Computed values

Within HSE06+D3, 1T-PtS2 (+1.12% shear strain between [1-100] and [0001]) is found to have a theoretical lowest direct bandgap of 1.672 eV, an E(ε) − E(0) of 0.155 meV/atom and a shear stress τ of 0.242 GPa. Within AM05, orthorhombic Ba2VO3H [Immm] (at 12 GPa) is found to have a largest on-site spin moment of 1.082 μB. monoclinic SrCaNi4F12 [C2/m] (+1% biaxial strain in the (001) plane) was studied in HSE06, where its maximum first-shell F–neighbour separation r_max equals 2.052 Å and its perpendicular strain ε_⊥ along the (001) normal equals -1.067 %. Within optB88-vdW, rhombohedral PbZnTe2 [R3m] (+1% biaxial strain in the (0001) plane) is found to have an electron band mass of 0.20 m₀. Within PBEsol, MgCd5Te6 [P3m1] is found to have a formation enthalpy of -0.4 eV/atom. orthorhombic CoB [Pnma] (-0.75% biaxial strain in the (100) plane) was studied in PBEsol+DMFT, where its theoretical band gap E_g equals 0.0 eV. When unstrained CoB (Pnma) is measured, the band gap is 0 eV (a metal, no gap). MnPdPtNi [Pmmm] was studied in PET-OMat-S (machine-learned potential), where its formation enthalpy equals -0.3 eV/atom. triclinic C6H10Br2HgN2S4 [P-1] was studied in HSE06+D3, where its volume equals 14 Å³ per atom. When it is measured, the volume is 14.02 Å³/atom (293 K, diffraction). Within HSE06, rhombohedral Mg2AlTaO6 [R3] (on the lattice of Mg2ScTaO6) is found to have a theoretical band gap E_g of 5.9 eV. Within SevenNet-l3i5 (machine-learned potential), hexagonal Ba2Zn2GeSn [P-6m2] (+3% uniaxial strain along [0001]) is found to have an E(ε) − E(0) of 2.464 meV/atom and an applied uniaxial stress (σ > 0 for tension) of 0.881 GPa. Within r²SCAN, Ti4CoAl3 [Cm] is found to have a cell parameter a of 10.53 Å, a lattice constant b of 3.022 Å, a unit-cell edge length c of 9.084 Å, a ρ_calc of 4.483 g/cm^3, an average nearest-neighbour interatomic distance of 2.610 Å and an angle between the a and c axes of the conventional cell of 121.9 °. triclinic Ba2Cu2Cd2Te5 [P1] (P1 order with 59% unlike pairs) was studied in PBEsol, where its electron band mass equals 0.36 m₀. Within r²SCAN+D3(BJ), orthorhombic HfO3 [Cmcm] (-1% biaxial strain in the (010) plane) is found to have a cell parameter a of 3.955 Å, a lattice constant b of 14.52 Å, a unit-cell edge length c of 3.176 Å, a ρ_calc of 8.251 g/cm^3, an average nearest-neighbour interatomic distance of 1.818 Å and a shortest O nearest-neighbour distance of 1.506 Å. monoclinic LiHSe [Cc] was studied in optB88-vdW, where its volume equals 18 Å³ per atom. Within PBEsol, rhombohedral ScGaO3 [R-3c] is found to have a formation enthalpy of -2.6 eV/atom. Within PBEsol, orthorhombic CdSnZn2Te4 [Aem2] is found to have a formation enthalpy of -0.2 eV/atom. AgFe2GaTe4 [Aem2] was studied in BEEF-vdW (remark: not the ground state), where its net spin moment equals 0.8 μB per atom. orthorhombic PbHg4S3Se2 [Imm2] was studied in HSE06, where its formation enthalpy equals -0.3 eV/atom. Within PET-MAD-S 1.6 (machine-learned potential), triclinic Mg5CdS2Se4 [P1] (remark: without LO-TO splitting) is found to have a highest Γ-point phonon frequency of 337 cm⁻¹. Within AM05, tetragonal Na3GaI4 [I4/mmm] (+1.5% uniaxial strain along [110]) is found to have a theoretical lowest direct bandgap of 2.132 eV. Within MS-B86bl, rhombohedral Ir4Bi4TeS3 [R3] is found to have an electron band mass of 0.38 m₀. monoclinic PtGe4S2Te3 [Cm] was studied in PBEsol, where its mean distance between the platinum site and the 6 closest atoms equals 2.649 Å. Within mBEEF, TiNbMoAl2 [P-1] (+2% uniaxial strain along [001]) is found to have a theoretical band gap E_g of 0.0 eV. orthorhombic ordered GaAs0.5Sb0.5 [Amm2] was studied in r²SCAN, where its volume equals 26 Å³ per atom. monoclinic AgAuCu4 [C2/m] (-1.5% uniaxial strain along [010], other dimensions held) was studied in r²SCAN, where its average nearest-neighbour interatomic distance equals 2.577 Å, its shortest Cu nearest-neighbour distance equals 2.553 Å and its maximum first-shell Cu–neighbour separation r_max equals 2.855 Å. Within PBEsol, MgWN2 [P63/mmc] is found to have a lowest ω_opt(Γ) (< 0 if imaginary) of 91.15 cm⁻¹. rhombohedral ordered GaAs0.4Sb0.6 [R3m] was studied in PET-MAD-S 1.6 (machine-learned potential), where its volume equals 26 Å³ per atom. orthorhombic ordered Sn0.2Ge0.4Si0.4 [Imm2] (+4.5% uniaxial strain along [100]) was studied in PBEsol, where its volume equals 24 Å³ per atom. Within PBEsol, cubic Ti [Pm-3n] is found to have a volume of 17 Å³ per atom. Measurements on Ti (P63/mmc) find a volume of 17.66 Å³/atom (diffraction). tetragonal BaMnSb2 [P4/nmm] was studied in r²SCAN, where its volume equals 31 Å³ per atom. In the lab, BaMnSb2 (I4/mmm) shows a volume of 31.22 Å³/atom (diffraction). hexagonal Y2H2BrI3 [P-6m2] (P3m1 order with 15% unlike pairs) was studied in CAM-B3LYP, where its theoretical band gap E_g equals 6.8 eV. Within HSE12s, orthorhombic YTiNi [Pnma] is found to have a volume of 19 Å³ per atom.